DFT results

hafnium zirconium tin oxide (HfZrSnO6) in P3m1; GGA-PBE; V/N 11.2 Å^3/atom
Li2La2Ti3O10 in I4/mmm, +1.5% biaxial strain in the (110) plane; GGA-PBEsol; V/N 11.6 Å^3/atom
AsFe2IZr2 in R3m; MACE-MPA-0 (machine-learned potential); V/N 17.2 Å^3/atom
CoFe in Pm-3m, +1% uniaxial strain along [111]; EAM (force field); V/N 11.4 Å^3/atom; vs lab value: unstrained CoFe (Pm-3m): volume = 11.66 Å³/atom (diffraction)
3R-AgInO2; PET-OMAD-S (machine-learned potential); V/N 14.7 Å^3/atom; vs lab value: volume = 14.63 Å³/atom (diffraction)
barium hafnium sulfide (Ba2HfS4) in I4/mmm, (100)-plane biaxial strain: -0.75%; GGA-PBE; V/N 27.5 Å^3/atom
cesium platinum sulfide (CsPt2S3) in R-3m; MACE-MPA-0 (machine-learned potential); V/N 27.6 Å^3/atom
Ta2WCN2 in Amm2, +1.5% uniaxial strain along [010]; GGA-PBE; V/N 11.6 Å^3/atom
YTaCu2Si4 in P4mm, +2.4% biaxial strain in the (110) plane; GGA-PBEsol; V/N 16.1 Å^3/atom
BiLaO6ScTi in R3; GGA-PBEsol; V/N 12.5 Å^3/atom
ordered Hf0.5Zr0.5O2 in Pc, uniaxially strained by +1% along [100]; MACE-MPA-0+D3(BJ) (machine-learned potential); V/N 11.9 Å^3/atom
Ag2MgS4Si in Pmn21; r2SCAN+D4; V/N 21.3 Å^3/atom
aluminum tantalate (AlTaO4) in P-4m2, under an applied pressure of 2.5 GPa; GGA-PBEsol; V/N 9.6 Å^3/atom; vs lab value: AlTaO4 (C2/m) at ambient pressure: volume = 11.73 Å³/atom (diffraction)
ordered Mg0.25Cd0.75O in Pm; PET-OMat-S (machine-learned potential); V/N 15.7 Å^3/atom
MnFePd3Ni3 intermetallic in Amm2; GGA-PBE; V/N 13.1 Å^3/atom
Al2As5B2In4Sb3 in Amm2; MACE-MPA-0 (machine-learned potential); V/N 25.8 Å^3/atom
tin lanthanum niobium oxide (Sn2LaNbO6) in Fm-3m; SevenNet-l3i5 (machine-learned potential); V/N 16.3 Å^3/atom
ordered In0.75Ga0.25Se in P3m1, uniaxially strained by +0.75% along [1-100]; PBE+D3(BJ); V/N 28.3 Å^3/atom
cubic barium titanate; PET-MAD-S 1.6 (machine-learned potential); V/N 12.7 Å^3/atom; vs lab value: volume = 13.61 Å³/atom (diffraction)
SiO2 in P6222, +0.5% uniaxial strain along [0001]; PBE+D3; V/N 13.8 Å^3/atom; vs lab value: unstrained SiO2 (P6222): volume = 13.23 Å³/atom (diffraction)
ordered NiGe0.5Si0.5 in Pmn21; PET-OMat-S (machine-learned potential); V/N 12.9 Å^3/atom
ordered MgS0.5Se0.5 in P-4m2; r²SCAN; V/N 24.3 Å^3/atom
tungsten trisulfide (WS3) in Imma, (010)-plane biaxial strain: +1%; GFN1-xTB (tight binding); V/N 19.7 Å^3/atom
GeS7Sb3Sc in P3m1; rVV10; V/N 23.7 Å^3/atom
ordered Cd0.5Zn0.5S in R3m; PET-OMat-S (machine-learned potential); V/N 23.1 Å^3/atom
wurtzite aluminum arsenide; CHGNet 0.3.0 (machine-learned potential); V/N 23.6 Å^3/atom; vs lab value: AlAs (F-43m): volume = 22.67 Å³/atom (diffraction)
cubic perovskite strontium hafnate, under an applied pressure of 6 GPa; BLYP; V/N 14.0 Å^3/atom
beryllium zinc oxide (BeZnO2) in Pmn21, (001)-plane biaxial strain: -1%; SevenNet-l3i5 (machine-learned potential); V/N 9.2 Å^3/atom
Ni2CuSn intermetallic in P4/mmm, 33% unlike-species pairs, P4/mmm ordering; PET-OMat-S (machine-learned potential); V/N 13.5 Å^3/atom; vs lab value: Ni2CuSn (Fm-3m): volume = 13.05 Å³/atom (diffraction)
Hg2NBr in R3m; PBE+D4; V/N 24.4 Å^3/atom
L12 Pt3Sn in Pm-3m, under an applied pressure of 7.5 GPa; MACE-MPA-0 (machine-learned potential); V/N 16.1 Å^3/atom; vs lab value: Pt3Sn (Pm-3m) at ambient pressure: volume = 16.00 Å³/atom (diffraction)
D022 VNi3 in I4/mmm, -0.5% uniaxial strain along [001]; GGA-PBEsol; V/N 10.7 Å^3/atom; vs lab value: unstrained VNi3 (I4/mmm): volume = 11.31 Å³/atom (diffraction)